First-principles data

Within LDA+U, VPbO₂ [R3̄m] is found to have a magnetization M of 0.49 μ_B/atom.
Au₂Pd₂SnSb [I4mm] was studied in PBEsol, where its K_0 equals 126 GPa.
ZrAuCd₂ [P4/mmm] was studied in optB88-vdW (remark: without LO-TO splitting), where its highest optical phonon frequency at Γ equals 179 cm⁻¹.
Within HISS, MnAl [Pm-3m] is found to have a D(E) averaged from about 0.2 eV below to about 0.2 eV above E_F of 0.264 states/eV per atom, a spin polarisation near the Fermi level of -54.80 % and a highest spin moment of any atom of 4.056 Bohr magnetons. In experiments on MnAl (τ, P4/mmm), the ordered moment is 1.94 μB (for Mn).
Within optPBE-vdW, CsCl-type rhodium aluminide ((111) in-plane biaxial strain of +1%) is found to have a lowest zone-center optical phonon frequency (negative if imaginary) of 251.8 cm⁻¹.
Within PBEsol, LaAu₂Zn₂ [I4/mmm] (under uniaxial strain of +1% in the [001] direction) is found to have a mean atomic volume of 20.3 Å³/atom.
Zr₃S₂Se₄ [P3m1] was studied in HSE06+D3(BJ), where its calculated band gap equals 1.02 eV.
WIr [Cmmm] was studied in r²SCAN, where its mean atomic volume equals 15.1 Å³/atom. Measurements on WIr (Pmma) find a volume of 14.78 Å³/atom (diffraction).
CaMg3Se4 [Cm] (at 3 GPa) was studied in HSEsol, where its mean atomic volume equals 24.4 Å³/atom.
VTi₂W₃ [P4/mmm] was studied in r²SCAN, where its lowest zone-center optical phonon frequency (negative if imaginary) equals 43.24 cm⁻¹.
HfPdGe₂ [P4/mmm] was studied in HSE06, where its formation energy from the elements equals -0.52 eV per atom.
NaBeP [P6̄m2] was studied in PET-OMAD-S (machine-learned potential), where its second-order elastic constant C44 equals 16.85 GPa and its Poisson's ratio from the Hill-averaged bulk and shear moduli equals 0.211.
LiCuIn₂TeSe₃ [Cm] was studied in SCAN, where its calculated band gap equals 0.51 eV.
Within PET-OMAD-S (machine-learned potential), CdInPSe [R3m] is found to have a formation energy from the elements of -0.37 eV per atom.
Within r²SCAN, HfZrN₂O [I4mm] (6 GPa) is found to have a ΔV/V of -3.429 %.
Within HISS, VSn₃ [I4/mmm] (remark: doubtful: differences from other cells or methods may come from unequal k-meshes, smearings or other settings) is found to have a highest spin moment of any atom of 3.159 Bohr magnetons.
cadmium cyanamide [R3̄m] (+1% biaxial strain parallel to (0001), zero out-of-plane strain) was studied in r²SCAN, where its static relative permittivity equals 11.7.
ZrVAl₂ [P4/mmm] was studied in HSE06, where its second-order elastic constant C33 equals 181.3 GPa, its second-order elastic constant C44 equals 118.4 GPa, its Poisson's ratio from the Hill-averaged bulk and shear moduli equals 0.266, its polycrystalline longitudinal sound velocity equals 6.715 km s⁻¹, its transverse sound velocity v_t of the polycrystalline aggregate equals 3.790 km s⁻¹ and its Debye temperature from elastic wave velocities equals 493.2 K.
Within PBEsol, Ta2Co3Ni [R-3m] (remark: doubtful: the cell and its end members may not have kept one structure) is found to have a ΔH_mix relative to TaCo₂ (Fd3̄m) and TaNi₂ (Fd3̄m) of -1.224 meV/atom.
Ba₂SiGeO₆ [P2₁] was studied in HSE06, where its highest zone-center phonon frequency of the computed cell equals 1011 cm⁻¹ and its ΔH_mix relative to BaSiO₃ (P212121) and BaGeO₃ (P212121) equals 2.986 meV/atom.
Within HSE06, CuAl₃Ga₂O₈ [Imm2] (remark: doubtful) is found to have a harmonic mean of the directional hole effective masses of 6.146 mₑ.
ZnRh2In [Fm-3m] was studied in r²SCAN+SOC (remark: doubtful), where its ⟨v_F⟩ equals 6.963 10⁵ m/s.
Within WC, Cs₂PdTe₂ [Immm] is found to have a calculated E_g^dir of 1.306 eV.
TiSiC₂ [P4̄m2] (5 GPa) was studied in PBEsol, where its lowest zone-center optical phonon frequency (negative if imaginary) equals 252.5 cm⁻¹, its κ_l,avg (300 K) equals 76.53 W/m-K, its lattice thermal conductivity perpendicular to the c axis at 300 K equals 93.65 W/m-K and its κ_l,avg (300 K, no isotope scattering) equals 82.32 W/m-K.